{"formula": "Fe3CoNi2", "sg": "No. 12", "case": "(001) biaxial strain, ε = +2%", "xc": "SevenNet-0 (machine-learned potential)", "E_strain [meV per atom]": 4.670, "mean in-plane stress σ∥ (positive = tensile) [GPa]": 3.215}
{"formula": "CsLiS", "sg": "No. 194", "xc": "DFT-PBE", "Debye temperature from elastic constants [K]": 235.6}
{"formula": "2H-SiC", "sg": "No. 186", "case": "(0001) biaxial strain, ε = +1.5%", "xc": "DFT-PBEsol", "E_strain [meV per atom]": 8.210, "mean in-plane stress σ∥ (positive = tensile) [GPa]": 8.503}
{"formula": "Fe2NiCu", "sg": "Cm", "xc": "PET-OMat-S (machine-learned potential)", "remark": "without LO-TO splitting", "highest-frequency Γ mode without LO–TO splitting [1/cm]": 287}
{"formula": "InGa2P2As", "sg": "No. 44", "xc": "DFT-PBEsol", "computed VBM–CBM gap [eV]": 0.64}
{"formula": "cubic perovskite LiBaF3", "xc": "DFT-PBEsol", "cell volume per atom [A^3/atom]": 12.4}
{"formula": "WSTe", "sg": "P63mc", "xc": "PBE+D3(BJ)", "formation energy per atom [eV per atom]": -0.46}
{"formula": "Pb2ZrSnO6", "sg": "No. 25", "xc": "SevenNet-l3i5 (machine-learned potential)", "remark": "without LO-TO splitting", "highest-frequency Γ mode without LO–TO splitting [1/cm]": 674}
{"formula": "GeInSbTe4", "case": "sheet, on the lattice of GeBiSbTe4", "xc": "WC", "remark": "doubtful", "ionization potential (IP) [eV]": 5.23}
{"formula": "Mg3Cd2Zn3Te8", "sg": "No. 35", "xc": "PBE0@PBE", "computed minimum direct band gap [eV]": 2.927}
{"formula": "BiTeCl", "sg": "No. 186", "xc": "r2SCAN+rVV10", "frequency of the lowest Γ-point optical mode (negative values denote imaginary frequencies) [1/cm]": 19.93}
{"formula": "Bi8Te9", "sg": "No. 166", "case": "[11-20] axis strained uniaxially by +2.25%", "xc": "PBE+D3(BJ)", "cell length c [Å]": 101.2, "crystal density [g/cm³]": 8.112, "⟨dNN⟩ [Å]": 3.099, "minimum distance from Bi to its nearest neighbors [Å]": 3.053, "first-shell Bi bond distance (max.) [Å]": 3.260, "mean transverse normal strain [%]": -0.771, "measured": "unstrained Bi8Te9 (R-3m): a = 4.41, c = 103 Å (diffraction)"}